First-principles data

Within PBEsol, calcite-type SrCO3 ([1-100] axis strained uniaxially by +1.5%) (remark: doubtful) is found to have a hole eff. mass (directional harmonic avg.) of 2.453 m0.
Mg2SnGeO6 (R3) was studied in revPBE+D3, where its hole eff. mass (directional harmonic avg.) equals 1.998 m0.
rhombohedral La2AlGaO6 (#148) was studied in PBE (remark: doubtful), where its hole eff. mass (directional harmonic avg.) equals 1.671 m0.
Measurements on BaNi2As2O8 (R-3) find an ordered moment of 2 μB (for Ni, 4.2 K, neutron diffraction). Within TPSS, rhombohedral BaNi2As2O8 (#148) is found to have a hole eff. mass (directional harmonic avg.) of 6.055 m0 and a largest local spin magnetic moment μ_spin of 1.585 μB.
rhombohedral YSc3InN5 (#160) was studied in AM05, where its hole eff. mass (directional harmonic avg.) equals 0.399 m0.
Within PBE, tetragonal LaNbO4 (remark: doubtful) is found to have a hole eff. mass (directional harmonic avg.) of 2.224 m0.
When unstrained MnGeO3 (R-3) is measured, the ordered moment is 4.6 μB (for Mn, 4.2 K, time-of-flight neutron powder diffraction). Within AM05, rhombohedral MnGeO3 (#148) (cell parameters taken from MnSnO3) is found to have a hole eff. mass (directional harmonic avg.) of 1.911 m0 and a largest local spin magnetic moment μ_spin of 4.513 μB.
trigonal NaLiS2 (#156) was studied in WC, where its hole eff. mass (directional harmonic avg.) equals 1.268 m0.